DFT results

Calculations on Rh3Pt (Imm2) with GGA-PBEsol yield an atomic volume of 14.1 A^3/atom.
Calculations on HfTiNb2N4 (P2/m) (+0.75% biaxial strain in the (001) plane) with MACE-MPA-0 (machine-learned potential) yield an atomic volume of 10.9 A^3/atom.
Calculations on AlCr3Ag4O8 (C2/m) with PBE+U yield an atomic volume of 11.6 A^3/atom.
With MACE-MPA-0+D3(BJ) (machine-learned potential), we obtain for ZrPbSr2O6 (P4/mmm) an atomic volume of 15.0 A^3/atom.
Calculations on SnNiAs2 (R3m) (uniaxially strained by +2% along [11-20]) with PET-OMAD-S (machine-learned potential) yield an atomic volume of 22.4 A^3/atom.
When SiC (R3m) is measured, the volume is 10.36 Å³/atom (diffraction). With rSCAN, we obtain for SiC (P-6m2) an atomic volume of 9.0 A^3/atom.
With GGA-PBE, we obtain for ordered Ge0.25Si0.75 (P3m1) (under biaxial strain of +1.2% in the (0001) plane) an atomic volume of 21.6 A^3/atom.
With PBE+U, we obtain for Co2S3O8 (C2/c) an atomic volume of 15.1 A^3/atom.
Calculations on CaBSiN (P4/nmm) with optB88-vdW yield an atomic volume of 13.0 A^3/atom.
Calculations on ordered InP0.6As0.4 (R3m) with AM05 yield an atomic volume of 26.6 A^3/atom.
Calculations on Hf3Cu4Ge2 (P-62m) (+2.4% uniaxial strain along [11-20]) with PET-OMat-S (machine-learned potential) yield an atomic volume of 15.8 A^3/atom.
With GGA-PBEsol, we obtain for CuPt-ordered In0.5Ga0.5P (R3m) (uniaxially strained by +1.5% along [0001]) an atomic volume of 22.9 A^3/atom.
Calculations on ordered ZrIn1.5Al1.5 (P-4m2) with GGA-PBE yield an atomic volume of 20.0 A^3/atom.
Calculations on VMnAsP (P3m1) (under 1.5 GPa) with GGA-PBEsol yield an atomic volume of 13.4 A^3/atom.
Calculations on Co2ZnTe4 (Fd-3m) with GGA-PBE yield an atomic volume of 23.5 A^3/atom.
Calculations on MnCdSeTe (R3m) (ferromagnetic configuration) with r²SCAN yield an atomic volume of 30.1 A^3/atom.
With PBE+U, we obtain for MnKCsF6 (F-43m) an atomic volume of 18.6 A^3/atom.
Measurements on RbF (Fm-3m) find a volume of 22.43 Å³/atom (diffraction). Calculations on RbF (F-43m) with SevenNet-0 (machine-learned potential) yield an atomic volume of 31.2 A^3/atom.
In experiments on Ta (P-421m), the volume is 18.41 Å³/atom (diffraction). With PW91, we obtain for Ta (Fm-3m) an atomic volume of 18.9 A^3/atom.
Calculations on ZrS3 (P21/m) (-2% biaxial strain in the (001) plane) with MACE-MPA-0+D3(BJ) (machine-learned potential) yield an atomic volume of 20.1 A^3/atom.
Calculations on NbTiSr2O6 (P4/mmm) (uniaxially strained by -1.6% along [100]) with GGA-PBE yield an atomic volume of 12.7 A^3/atom.
With AM05, we obtain for KS (P-62m) an atomic volume of 30.8 A^3/atom.
Calculations on CsK3Hg4Sb4 (P2/m) with GGA-PBE yield an atomic volume of 38.0 A^3/atom.
With PET-OMat-S (machine-learned potential), we obtain for SnHgCu2S4 (I-4) an atomic volume of 21.9 A^3/atom.